Calculated properties

compound, symmetry, method, mean atomic volume [Å^3/atom], experimental value
RbBiGeS4, P21/c, revPBE+D3, 26.4, "volume 27.41 Å³/atom (153 K, diffraction)"
γ-Ge3N4, -, r²SCAN+D4, 9.8, -